Computed values

SiPH₆F, isolated sheet by GGA-PBEsol (remark: doubtful) -> hole mass (harmonic mean over directions) 4.967 m_e
Ti3VO8 (C2/m) by GGA-PBE (remark: doubtful) -> density of states within about 0.4 eV of the Fermi level 0.283 states/eV per atom, spin polarisation near the Fermi level 89.88 %
SnPbTe₂ (P4/nmm, No. 129) by PET-OMAD-S (machine-learned potential) (remark: without LO-TO splitting) -> top optical phonon 102 cm⁻¹ [observed: Pb0.5Sn0.5Te (alloy, cubic rocksalt, Fm-3m): highest zone-centre phonon = 41.13 cm⁻¹ (300 K, inelastic neutron scattering)]
Pt₆PbSb (P4/mmm, No. 123) by GGA-PBEsol -> density of states within about 0.2 eV of the Fermi level 0.569 states/eV per atom
In₂Al₂BAs₅ (Cm, No. 8) by PET-OMat-S+D3(BJ) (machine-learned potential) -> volume 22.7 Å³ per atom
GeSiO4 (P2), -1.5% uniaxial strain along [001], other dimensions held by HSE06@PBE -> calculated band gap 6.40 eV
ordered Na₀.₅Li₀.₅Te (P6₃/mmc, No. 194), -1.5% isotropic strain within the (0001) plane by GGA-PBEsol -> energy relative to the unstrained cell 2.396 meV/atom, mean in-plane stress, positive in tension -0.899 GPa
Gd₂CO₅ (Cmcm, No. 63) by PBE+U -> calculated gap between filled and empty bands at the mesh's k-points, which can be wider than the band gap (0 if under 0.1 eV) 4.27 eV
Lu₂RuCoC₂ (Pmmm, No. 47) by MACE-MPA-0 (machine-learned potential) -> shear modulus (Hill average) 66.19 GPa, Young's modulus (Hill average) 173.1 GPa
ordered In₀.₂Ga₀.₄Al₀.₄Sb (R3m, No. 160) by PET-OMat-S (machine-learned potential) -> shear modulus (Hill average) 24.56 GPa, Young's modulus (Hill average) 61.85 GPa, elastic constant C11 78.52 GPa, elastic constant C12 26.40 GPa, elastic constant C13 21.83 GPa, elastic constant C33 87.94 GPa
Mn2AgAl (P4/mmm), spins alternating (100) planes by LDA -> calculated band gap 0.00 eV
YCr₂Ga₃ (P6/mmm, No. 191) by GGA-PBE -> volume 17.9 Å³ per atom
NaBiS₂ (sodium bismuth sulfide) (R-3m, No. 166), +0.75% isotropic strain within the (0001) plane by GGA-PBEsol -> strain normal to the (0001) plane -0.653 %
ordered W₀.₇₅Mo₀.₂₅ (P2/m, No. 10) by WC -> density of states within about 0.2 eV of the Fermi level 0.496 states/eV per atom
ordered Ba₀.₅Ca₀.₅SnO₃ (P4/mmm, No. 123), with the lattice vectors of BaPbSn₂O₆ by GGA-PBE -> mean distance to the nearest neighbour 2.234 Å, mean distance from the Ca site to its 12 nearest neighbours 2.893 Å
YScAl₂N₄ (R-3m, No. 166) by GGA-PBEsol -> volume 10.5 Å³ per atom
AuBiSe₂ (R-3m, No. 166) by GGA-PBEsol -> volume 23.3 Å³ per atom
LiZnP (F-43m), +2.25% uniaxial strain along [110], other dimensions held by SCAN -> mean electron mass 0.33 electron masses
Ti₂AgCu₃Al₂ (Pm, No. 6) by PET-OMat-S (machine-learned potential) -> energy of formation -0.15 eV per atom
LaAgSTe (P21/c), +0.8% biaxial strain in the (010) plane by GGA-PBE -> volume 25.9 Å³ per atom
Sr₂TiBiO₆ (Fm-3m, No. 225) by GGA-PBEsol -> energy of formation -2.44 eV per atom
Pt₂LiIn (P4/mmm, No. 123), with the lattice vectors of Pt₂CuIn by GGA-PBE -> density of states within about 0.2 eV of the Fermi level 0.303 states/eV per atom, mean Fermi velocity 8.229 10⁵ m/s
wurtzite beryllium oxide (P6₃mc, No. 186), -1% isotropic strain within the (0001) plane by GGA-PBEsol -> lattice constant a 2.669 Å, lattice constant c 4.394 Å, density 3.064 g/cm³, mean distance to the nearest neighbour 1.634 Å, shortest distance from Be to its first shell of neighbours 1.634 Å, longest distance from Be to its first shell of neighbours 1.653 Å [observed: unstrained BeO (hP4, P63mc): a = 2.7 Å; unstrained BeO (wurtzite, P63mc): density = 3.025 g/cm³ (single crystal)]
Nb₂MoN₃ (P-6m2, No. 187), ε = +3% along [1-100], all other strain components zero by r²SCAN -> density of states within about 0.4 eV of the Fermi level 0.370 states/eV per atom, energy relative to the unstrained cell 16.53 meV/atom, uniaxial stress, positive in tension 16.23 GPa
ThCo₃ (R-3m, No. 166) by GGA-PBEsol -> volume 14.1 Å³ per atom
AlBN2 (P3m1), at 16 GPa by mBJ (remark: doubtful) -> mean electron mass 0.53 electron masses
WMoSe4 (P-6m2), on the lattice of WMoS4 by PBE+D3(BJ) (remark: doubtful) -> mean electronic relative permittivity 16.05, long-wavelength refractive index (mean over directions) 4.007
InScAl₂O₆ (P2₁/c, No. 14), under biaxial strain of +1% in the (001) plane, other dimensions fixed by PET-MAD-S 1.6 (machine-learned potential) (remark: without LO-TO splitting) -> top optical phonon 798 cm⁻¹
ilmenite magnesium metastannate, 3 GPa by GGA-PBEsol -> lattice constant a 5.247 Å, lattice constant c 13.98 Å, density 5.710 g/cm³, mean distance to the nearest neighbour 2.030 Å, mean distance from the Mg site to its 6 nearest neighbours 2.110 Å [observed: MgSnO3 (rhombohedral, R-3) at ambient pressure: a = 5.234 Å]
AgMnVO₅ (Pmn2₁, No. 31) by r²SCAN -> net moment 0.38 μB per atom
LaMn₂Ge₂ (I4/mmm, No. 139), AFM, alternating (100) planes by GGA-PBEsol -> volume 18.0 Å³ per atom
ordered Sn₀.₁₂₅Ge₀.₆₂₅Si₀.₂₅ (P3m1, No. 156), ε = -1.5% along [0001], all other strain components zero by RPBE -> density of states within about 0.2 eV of the Fermi level 0.065 states/eV per atom